Simulation summary

According to HSE06@PBE, T1-phase NaNbO3 (Cmcm) has a computed E_g (direct) of 3.643 eV. Experiment gives NaNbO3 (Pbcm) a smallest direct gap of 4.45 eV (295 K, spectroscopic ellipsometry).
According to PBEsol+D3(BJ), MgGeO3 (Cm) (remark: doubtful: the gap is so narrow that the bands may be crossed or inverted) has a computed E_g (direct) of 0.229 eV. Measurements on MgGeO3 (Pbca) find an optical gap of 5.68 eV (polycrystal, 295 K, diffuse reflectance).
According to HSE06@PBE, CdNaHBr2 (Pmmm) (at 5 GPa) has a computed E_g (direct) of 3.535 eV.
At the rev-vdW-DF2 level, MoWO6 (P2_1/m) shows a computed E_g (direct) of 1.971 eV.
According to HSE03, AlKF4 (I-4m2) has a computed E_g (direct) of 8.327 eV.
At the PBE0 level, H4AlNF4 (I4/mcm) shows a computed E_g (direct) of 9.607 eV.
At the r²SCAN level, Al2GaBN4 (Pm) (at 6 GPa) shows a computed E_g (direct) of 4.075 eV.
At the PBE0@PBE level, Pd3Mg2O8 (P6_3mc) (shear strain of +3.38% between the [1-100] and [0001] directions) shows a computed E_g (direct) of 3.221 eV.
At the GW (G₀W₀@PBEsol) level, AlGa3N4 (P3m1) (uniaxially strained by -1.6% along [0001]) shows a computed E_g (direct) of 3.708 eV. When AlGa3N4 (alloy, P63mc) is measured, the band gap is 3.95 eV (film, 106 nm, 300 K, spectroscopic ellipsometry).
According to HSE06@PBE, Zn3As2S2Cl8 (C2/m) has a computed E_g (direct) of 3.542 eV.
According to HSEsol, low-cristobalite AlPO4 (C222_1) has a computed E_g (direct) of 7.255 eV.
According to HSE06@PBE, CdZnTe2 (P-4m2) has a computed E_g (direct) of 1.576 eV.
At the r2SCAN+D3(BJ) level, SiPCl (P1) (uniaxially strained by +0.8% along [001]) shows a computed E_g (direct) of 1.043 eV.
At the GLLB-SC level, SnSi5C6 (P3m1) shows a computed E_g (direct) of 3.185 eV.
According to DFT-LDA, GeS (R3m) (+1.5% biaxial strain in the (0001) plane, other dimensions held) has a computed E_g (direct) of 0.281 eV. Experimentally, unstrained GeS (Pnma) has a smallest direct gap of 1.6 eV (single crystal, room-temperature absorption).
According to HSE06@PBE, rutile MgF2 (biaxially strained by -1.2% in the (001) plane) has a computed E_g (direct) of 9.421 eV. As measured, unstrained MgF2 (P42/mnm) has a band gap of 12.4 eV (reflectance).